Q: What does r²SCAN+rVV10 give for mercury aluminum bromide (HgAlBr$_{4}$) [#2]?
A: The volume is 30.8 Å³ per atom.

Task: estimate the optB86b-vdW result for CO2 [Cmce].
Answer: volume 14.1 Å³ per atom
In the lab, CO2 (Pa-3) shows a volume of 14.82 Å³/atom (150 K, diffraction).

Q: What does PET-OMat-S (machine-learned potential) give for cesium indium chloride (Cs$_{2}$InCl$_{5}$) [#123]?
A: The volume is 38.2 Å³ per atom.

Task: estimate the SevenNet-0 (machine-learned potential) result for Hg$_{3}$Pb$_{4}$S$_{3}$Se$_{4}$ [#160].
Answer: volume 27.4 Å³ per atom

Q: What does EAM (force field) give for Co5PdNi2 [R3m] (at 10 GPa)?
A: The volume is 11.1 Å³ per atom.

Task: estimate the r2SCAN result for BaCaPb [Pnma] (at 2 GPa).
Answer: volume 36.5 Å³ per atom

Q: What does PET-OMat-S (machine-learned potential) give for ordered In$_{0.5}$Ga$_{0.5}$As [#74]?
A: The volume is 21.7 Å³ per atom.

Q: What does r²SCAN+D3(BJ) give for C$_{28}$H$_{30}$O$_{2}$S$_{2}$ [#2] (under an applied pressure of 4 GPa)?
A: The volume is 7.7 Å³ per atom.
When C28H30O2S2 (P-1) at ambient pressure is measured, the volume is 9.95 Å³/atom (293 K, diffraction).

Task: estimate the LDA result for RbCaSbBr$_{6}$ [#149] (remark: doubtful: it relaxed to a cell whose proportions differ from the given one's by over 8%).
Answer: volume 34.9 Å³ per atom

Q: What does r2SCAN give for wurtz-stannite MgCu$_{2}$SiS$_{4}$ (-1% biaxial strain parallel to (001))?
A: The volume is 18.3 Å³ per atom.
When unstrained MgCu2SiS4 (Pmn21) is measured, the volume is 18.83 Å³/atom (293 K, diffraction).

Q: What does rigid-ion Morse (force field) give for Ba$_{2}$TiGeO$_{6}$ [#123]?
A: The volume is 12.4 Å³ per atom.

Task: estimate the MACE-MPA-0 (machine-learned potential) result for zirconium tin nitride (Zr$_{6}$Sn$_{3}$N$_{2}$) [#12].
Answer: volume 19.1 Å³ per atom

Q: What does r2SCAN give for RuO3 [R-3c]?
A: The volume is 10.9 Å³ per atom.

Task: estimate the r²SCAN+rVV10 result for Ge$_{2}$H$_{12}$B$_{2}$N$_{2}$ [#14].
Answer: volume 9.4 Å³ per atom

Q: What does r2SCAN give for ZnCdHg$_{3}$S$_{2}$Te$_{3}$ [#6]?
A: The volume is 30.0 Å³ per atom.

Task: estimate the r²SCAN+rVV10 result for manganese chromium germanide (Mn$_{3}$Cr$_{3}$Ge$_{2}$) [#155].
Answer: volume 11.4 Å³ per atom

Q: What does PBEsol give for In$_{5}$BAlN$_{7}$ [#160]?
A: The volume is 10.9 Å³ per atom.

Task: estimate the PBEsol result for TaAlRu intermetallic [#51].
Answer: volume 15.3 Å³ per atom

Task: estimate the PBEsol result for potassium titanium telluride (KTiTe$_{2}$) [#160].
Answer: volume 28.7 Å³ per atom

Q: What does PBEsol give for Hg$_{2}$Zn$_{2}$S$_{3}$Te [#160] (+1% biaxial strain parallel to (11$\bar{2}$0))?
A: The volume is 24.4 Å³ per atom.

Task: estimate the HSE06 result for LuNi$_{4}$Ga$_{2}$Al intermetallic [#166] (+0.5% biaxial strain parallel to (10$\bar{1}$0)).
Answer: volume 14.0 Å³ per atom

Q: What does PET-MAD-S 1.6 (machine-learned potential) give for Fr$_{2}$AsOF$_{5}$ [#107]?
A: The volume is 21.1 Å³ per atom.

Task: estimate the LDA result for germanium selenide (GeSe) [#186].
Answer: volume 26.4 Å³ per atom
In the lab, GeSe (Pnma) shows a volume of 22.91 Å³/atom (diffraction).

Task: estimate the SevenNet-l3i5 (machine-learned potential) result for Sr4Ni3PdIn4 [Pm].
Answer: volume 24.4 Å³ per atom